First-principles data

When tetragonal TiRh (-1% (001) biaxial strain) is calculated with DFT-PBEsol, the density of states within about 0.2 eV of the Fermi level is 1.188 states/eV per atom, the mean Fermi velocity is 3.760 10⁵ m/s, the energy relative to the unstrained cell is 2.845 meV/atom and the mean in-plane stress, positive in tension is -3.120 GPa.
When MgMnBr₆ (magnesium manganese bromide) [P312] is calculated with WC (remark: doubtful), the hole mass (harmonic mean over directions) is 0.589 m_e.
When Sr₆N₂BiAs [Fm3̄m] is calculated with WC, the calculated band gap is 0.39 eV.
When BeCd₅Te₆ (beryllium cadmium telluride) [P3m1] is calculated with PBE0-1/3, the calculated smallest direct gap is 2.869 eV.
When intermetallic Co₂Pt₇ [P3̄1m] is calculated with PET-OMat-S (machine-learned potential), the formation energy is -0.06 eV per atom.
When intermetallic TaTi₅Pt₂ [P4̄m2] is calculated with DFT-r2SCAN, the density of states within about 0.2 eV of the Fermi level is 0.927 states/eV per atom, the shear modulus (Hill average) is 79.36 GPa, the Young's modulus (Hill average) is 207.8 GPa, the elastic constant C11 is 312.6 GPa, the elastic constant C12 is 111.5 GPa and the elastic constant C13 is 114.8 GPa.
We ran DFT-r2SCAN on Al₄AsSb₃ [R3m] and found that its hole mass (harmonic mean over directions) is 0.217 m_e.
When AgAu₂AsS₄ [Pmn2₁] is calculated with DFT-r2SCAN, the mean electron effective mass is 0.85 electron masses.
When intermetallic Mg₁₂Ag₂AlGa [Cmmm] (-1% (001) biaxial strain) is calculated with DFT-PBEsol, the volume is 20.3 Å³ per atom.
We ran DFT (LDA) on Pb₆Mg₂TeSSe₆ [I4mm] (constrained to the Pb₆Cd₂TeSSe₆ lattice) and found that its calculated band gap is 0.29 eV.
When Ti₃HfO (titanium hafnium oxide) [Pm3̄m] is calculated with SevenNet-0 (machine-learned potential), the formation energy is -1.13 eV per atom.
When alpha-PbO2-type stannic oxide [Pbcn] is calculated with MACE-MPA-0 (machine-learned potential), the volume is 12.3 Å³ per atom. As measured, SnO2 (P42/mnm) has a volume of 11.92 Å³/atom (diffraction).
When CBr₃F (tribromofluoromethane) [Pnma] (at 3 gigapascals) is calculated with PET-OMAD-S+D3(BJ) (machine-learned potential), the lowest optical phonon at the zone centre (negative if imaginary) is 30.50 cm⁻¹.
We ran TPSS on Mg4Sn3GeAs8 [P1] and found that its mean electron effective mass is 0.08 electron masses.
When Mn2AlPt [P4/mmm] is calculated with HISS (remark: not the ground state), the elastic constant C44 is 86.30 GPa and the largest spin moment on one atom is 4.266 μB.
When CSe2 [Pbcn] is calculated with PET-OMat-S+D3(BJ) (machine-learned potential), the formation energy is 0.74 eV per atom.